Compound & Symmetry & Case & Method & Remark & ω$_{max}$(Γ) [cm-1] & experiment \\
\hline
BN & F-43m & - & PET-OMAD-S (machine-learned potential) & without LO-TO splitting & 1025 & highest zone-centre phonon = 1054 cm⁻¹ \\
SrCu$_2$Si$_2$ & I4/mmm & - & PET-OMAD-S (machine-learned potential) & without LO-TO splitting & 347 & - \\
inverse perovskite lithium barium fluoride & - & under uniaxial strain of +3% in the [001] direction & PBEsol & without LO-TO splitting & 413 & - \\
zircon-type LuVO4 & I41/amd & at 9 GPa & PBEsol & without LO-TO splitting & 954 & LuVO4 (I41/amd) at ambient pressure: highest zone-centre phonon = 899 cm⁻¹ (Raman) \\